Calculated properties

Compound & Symmetry & Case & Functional & Remark & Result & expt. \\
\hline
MgPbO2 & P4mm & - & rev-vdW-DF2 & doubtful & lattice constant c 4.393 Å & - \\
CdSnO2 & P4mm & - & PBE+D3(BJ) & doubtful & lattice constant c 4.278 Å & - \\
ordered Ge0.25Si0.75 & P-4m2 & +2.4% biaxial strain in the (100) plane & GGA-PBEsol & - & lattice constant c 5.608 Å; crystal density 3.046 g/cc; mean nearest-neighbour distance 2.389 Å; shortest bond length from Ge to its first coordination sphere 2.408 Å; maximum first-shell bond length around germanium 2.435 Å; εzz (z normal to the (100) plane) -1.046 % & - \\
Fe2CoAu & P4/mmm & -3% biaxial strain in the (110) plane & GGA-PBE & doubtful & lattice constant c 5.450 Å & - \\
ThHg2 & P63/mmc & -3.6% biaxial strain in the (10-10) plane & r²SCAN & - & lattice constant c 7.326 Å; crystal density 14.01 g/cc; mean nearest-neighbour distance 2.965 Å; shortest bond length from Hg to its first coordination sphere 2.851 Å; maximum first-shell bond length around mercury 3.726 Å; εzz (z normal to the (10-10) plane) 4.016 % & unstrained ThHg2 (P63/mmc): a = 4.822, c = 7.438 Å (diffraction) \\
Ti3W3Al2C4 & P-3m1 & -2.25% biaxial strain in the (10-10) plane & GGA-PBE & - & lattice constant c 18.32 Å; crystal density 9.185 g/cc; mean nearest-neighbour distance 2.205 Å; shortest bond length from Al to its first coordination sphere 2.742 Å; maximum first-shell bond length around aluminum 3.043 Å; εzz (z normal to the (10-10) plane) 1.437 % & - \\
Fe2Co6NiSi3 & I4/mmm & -2% uniaxial strain along [100] & GGA-PBEsol & - & lattice constant c 16.84 Å; crystal density 8.020 g/cc; mean nearest-neighbour distance 2.364 Å; shortest bond length from Co to its first coordination sphere 2.341 Å; maximum first-shell bond length around cobalt 2.786 Å; average strain perpendicular to the loading direction 0.812 % & - \\
TlGaBi2 & P4/mmm & -1.6% uniaxial strain along [100] & GGA-PBEsol & - & lattice constant c 4.984 Å; crystal density 10.34 g/cc; mean nearest-neighbour distance 3.340 Å; shortest bond length from Bi to its first coordination sphere 3.340 Å; maximum first-shell bond length around bismuth 3.462 Å; average strain perpendicular to the loading direction 0.821 % & - \\
HfSiC2 & R3m & - & GGA-PBEsol & doubtful & lattice constant c 16.68 Å & - \\
TiNbO4 & I-4m2 & -0.75% uniaxial strain along [100] & GGA-PBE & - & lattice constant c 9.804 Å; crystal density 4.511 g/cc; mean nearest-neighbour distance 2.002 Å; shortest bond length from Nb to its first coordination sphere 1.996 Å; maximum first-shell bond length around niobium 2.045 Å; average strain perpendicular to the loading direction 0.379 % & - \\
BaCaHf2O6 & P4/mmm & - & GGA-PBEsol & doubtful & lattice constant c 8.227 Å & - \\
Os & P63/mmc & +1% uniaxial strain along [11-20] & GGA-PBEsol & - & lattice constant c 4.302 Å; crystal density 22.59 g/cc; mean nearest-neighbour distance 2.667 Å; shortest bond length from Os to its first coordination sphere 2.667 Å; maximum first-shell bond length around osmium 2.757 Å; average strain perpendicular to the loading direction -0.236 % & unstrained Os (P63/mmc): a = 2.734, c = 4.32 Å (powder X-ray diffraction); unstrained Os (hexagonal, P63/mmc): density 22.58 g/cm³ (293 K) \\
PtPb4 & P4/nbm & -0.75% biaxial strain in the (100) plane & GGA-PBEsol & - & lattice constant c 5.839 Å; crystal density 12.91 g/cc; mean nearest-neighbour distance 2.891 Å; shortest bond length from Pb to its first coordination sphere 2.891 Å; maximum first-shell bond length around lead 3.747 Å; εzz (z normal to the (100) plane) 0.827 % & unstrained PtPb4 (P4/nbm): a = 6.666, c = 5.978 Å (powder X-ray diffraction) \\
MgCd2S3 & P63mc & +2% biaxial strain in the (10-10) plane & GGA-PBE & - & lattice constant c 20.59 Å; crystal density 3.740 g/cc; mean nearest-neighbour distance 2.530 Å; shortest bond length from S to its first coordination sphere 2.493 Å; maximum first-shell bond length around sulfur 2.594 Å; εzz (z normal to the (10-10) plane) -2.048 % & - \\
Sn3SiO8 & R-3 & +3% biaxial strain in the (10-10) plane & GGA-PBE & - & lattice constant c 9.184 Å; crystal density 6.538 g/cc; mean nearest-neighbour distance 1.930 Å; shortest bond length from Si to its first coordination sphere 1.828 Å; maximum first-shell bond length around silicon 1.907 Å; εzz (z normal to the (10-10) plane) -2.119 % & - \\
Cs2O & R-3m & -1.5% uniaxial strain along [1-100] & GGA-PBE & - & lattice constant c 22.50 Å; crystal density 4.001 g/cc; mean nearest-neighbour distance 2.862 Å; shortest bond length from O to its first coordination sphere 2.862 Å; maximum first-shell bond length around oxygen 2.900 Å; average strain perpendicular to the loading direction 0.432 % & unstrained Cs2O (anti-CdCl2 type, R-3m): c = 18.819 Å; unstrained Cs2O (hexagonal, R-3m): density 4.65 g/cm³ (298 K) \\
InAl4GaN6 & P3m1 & +2% biaxial strain in the (10-10) plane & DFT-LDA & - & lattice constant c 15.77 Å; crystal density 4.543 g/cc; mean nearest-neighbour distance 1.920 Å; shortest bond length from In to its first coordination sphere 2.064 Å; maximum first-shell bond length around indium 2.199 Å; εzz (z normal to the (10-10) plane) -1.319 % & - \\
MgZn2O3 & P3m1 & +1.5% biaxial strain in the (10-10) plane & GGA-PBEsol & - & lattice constant c 15.75 Å; crystal density 4.674 g/cc; mean nearest-neighbour distance 1.980 Å; shortest bond length from Zn to its first coordination sphere 1.983 Å; maximum first-shell bond length around zinc 1.996 Å; εzz (z normal to the (10-10) plane) -1.612 % & - \\
CoNiCu & P3m1 & -1.5% biaxial strain in the (10-10) plane & DFT-LDA & - & lattice constant c 5.935 Å; crystal density 9.897 g/cc; mean nearest-neighbour distance 2.379 Å; shortest bond length from Ni to its first coordination sphere 2.370 Å; maximum first-shell bond length around nickel 2.453 Å; εzz (z normal to the (10-10) plane) 1.295 % & - \\
TiIn3O6 & R3 & +2.4% uniaxial strain along [11-20] & GGA-PBEsol & - & lattice constant c 14.16 Å; crystal density 6.571 g/cc; mean nearest-neighbour distance 2.052 Å; shortest bond length from In to its first coordination sphere 2.126 Å; maximum first-shell bond length around indium 2.376 Å; average strain perpendicular to the loading direction -0.901 % & - \\
chalcopyrite ZnSiAs2 & I-42d & -3% biaxial strain in the (100) plane & GGA-PBEsol & - & lattice constant c 10.59 Å; crystal density 4.891 g/cc; mean nearest-neighbour distance 2.360 Å; shortest bond length from Si to its first coordination sphere 2.340 Å; maximum first-shell bond length around silicon 2.349 Å & unstrained ZnSiAs2 (chalcopyrite, I-42d): a = 5.61, c = 10.88 Å (298 K), density 4.72 g/cm³ (298 K, X-ray) \\
LaOs3Si2 & P6/mmm & +2% uniaxial strain along [11-20] & GGA-PBEsol & - & lattice constant c 3.723 Å; crystal density 12.68 g/cc; mean nearest-neighbour distance 2.576 Å; shortest bond length from La to its first coordination sphere 3.174 Å; maximum first-shell bond length around lanthanum 3.723 Å; average strain perpendicular to the loading direction -0.703 % & - \\
BaAgAs & P63/mmc & -1.5% biaxial strain in the (10-10) plane & r²SCAN & - & lattice constant c 8.867 Å; crystal density 6.513 g/cc; mean nearest-neighbour distance 2.918 Å; shortest bond length from Ba to its first coordination sphere 3.450 Å; maximum first-shell bond length around barium 3.493 Å; εzz (z normal to the (10-10) plane) 0.840 % & unstrained BaAgAs (P63/mmc): a = 4.607, c = 8.915 Å (powder XRD) \\
CuZr & Cm & - & GGA-PBE & doubtful & lattice constant c 5.451 Å & - \\
Ba2HfPbO6 & P4/mmm & +1.5% uniaxial strain along [100] & GGA-PBE & - & lattice constant c 8.499 Å; crystal density 8.002 g/cc; mean nearest-neighbour distance 2.290 Å; shortest bond length from Hf to its first coordination sphere 2.063 Å; maximum first-shell bond length around hafnium 2.168 Å; average strain perpendicular to the loading direction -0.318 % & - \\
YScGa2O6 & P-3m1 & -3% biaxial strain in the (10-10) plane & r²SCAN & - & lattice constant c 11.35 Å; crystal density 5.382 g/cc; mean nearest-neighbour distance 1.951 Å; shortest bond length from Ga to its first coordination sphere 1.873 Å; maximum first-shell bond length around gallium 1.991 Å; εzz (z normal to the (10-10) plane) 3.179 % & - \\
SrZrPd2Bi2 & R3m & +0.5% uniaxial strain along [1-100] & GGA-PBEsol & - & lattice constant c 23.87 Å; crystal density 9.014 g/cc; mean nearest-neighbour distance 2.758 Å; shortest bond length from Pd to its first coordination sphere 2.602 Å; maximum first-shell bond length around palladium 3.126 Å; average strain perpendicular to the loading direction -0.167 % & - \\
CoGe & R-3m & +1% biaxial strain in the (11-20) plane & GGA-PBEsol & - & lattice constant c 11.08 Å; crystal density 8.780 g/cc; mean nearest-neighbour distance 2.445 Å; shortest bond length from Ge to its first coordination sphere 2.445 Å; maximum first-shell bond length around germanium 2.461 Å; εzz (z normal to the (11-20) plane) -1.092 % & unstrained CoGe (Ni3Sn4 type, C2/m): density 8.24 g/cm³ (pycnometric) \\
ordered Sn0.5Ge0.5S & Cm & -1.5% biaxial strain in the (001) plane & DFT-LDA & doubtful & lattice constant c 6.836 Å; shortest bond length from S to its first coordination sphere 2.612 Å; maximum first-shell bond length around sulfur 2.856 Å; εzz (z normal to the (001) plane) 1.512 % & - \\
CdCl2 & R-3m & -0.75% uniaxial strain along [1-100] & PBE+D3(BJ) & - & lattice constant c 17.51 Å; crystal density 4.067 g/cc; mean nearest-neighbour distance 2.646 Å; shortest bond length from Cd to its first coordination sphere 2.646 Å; maximum first-shell bond length around cadmium 2.657 Å; average strain perpendicular to the loading direction 0.257 % & unstrained CdCl2 (C19, R-3m): density 4.049 g/cm³; unstrained CdCl2 (CdCl2 type, R-3m): c = 17.48 Å \\
AgCoAl & R3m & - & GGA-PBE & doubtful & lattice constant c 18.97 Å & - \\
ordered Hf0.5Zr0.5C & R-3m & +0.8% biaxial strain in the (11-20) plane & GGA-PBEsol & - & lattice constant c 16.20 Å; crystal density 9.661 g/cc; mean nearest-neighbour distance 2.318 Å; shortest bond length from Zr to its first coordination sphere 2.336 Å; maximum first-shell bond length around zirconium 2.350 Å; εzz (z normal to the (11-20) plane) -0.408 % & - \\